DFT results

trigonal AgCuCl2 (space group No. 156), under biaxial strain of +1.2% in the (0001) plane
functional: AM05
theoretical direct gap E_g,dir: 0.756 eV

orthorhombic V2AlO4 (space group No. 74)
functional: GGA-PBEsol
near-Fermi-level density of states (DOS, window half-width ≈ 0.4 eV): 0.469 states/eV per atom
electron spin polarization in an energy window around E_F: 87.16 %
maximum atom-resolved spin moment: 2.272 μ_B

tetragonal Sr2ZrNbO6 (space group No. 123), initial symmetry P4/mmm
functional: GGA-PBE
cell parameter a: 5.824 Å
c lattice constant: 4.119 Å
theoretical density: 5.412 g/cm^3
avg. NN distance r_NN: 2.210 Å
shortest Nb–X distance (X any atom): 2.019 Å

hexagonal WMoS4 (space group No. 187), under biaxial strain of +2.25% in the (0001) plane
functional: PBE+D3(BJ)
remark: without LO-TO splitting
highest Γ-point phonon frequency: 456 1/cm

NbSe2, ultrathin sheet
functional: GGA-PBE
avg. NN distance r_NN: 2.615 Å
out-of-plane distance between the outermost atoms: 3.356 Å
cell parameter a: 3.474 Å
average of the 6 shortest interatomic distances from the Nb site: 2.615 Å

monoclinic SnPb3TeSe3 (space group No. 8)
functional: r²SCAN
volume per atom: 31.0 A^3/atom

tetragonal CaTiO3 (space group No. 140), -3% [110] uniaxial strain, lateral dimensions fixed
functional: GGA-PBEsol
directional harmonic mean hole mass ⟨1/m_h*⟩⁻¹: 0.648 m_e

GaS, ultrathin sheet, in-plane ε_xx = ε_yy = +4.8%
functional: GGA-PBE
lowest zone-center optical phonon frequency (negative if imaginary): 67.15 1/cm

elpasolite Cs2NaInF6
functional: PET-OMat-S (machine-learned potential)
volume per atom: 18.6 A^3/atom
experiment: volume 17.65 Å³/atom (diffraction)

tetragonal MgZnO2 (space group No. 115), under biaxial strain of -1.5% in the (001) plane
functional: r²SCAN
remark: without LO-TO splitting
highest Γ-point phonon frequency: 555 1/cm

ZrSi7C8 (space group Pm)
functional: HSE06@PBE
theoretical bandgap: 2.34 eV

tetragonal SiGe (space group No. 119), -2.4% biaxial strain parallel to (001), zero out-of-plane strain
functional: GGA-PBEsol
E_strained − E_unstrained: 15.92 meV/atom
mean in-plane stress (negative in compression): -5.135 GPa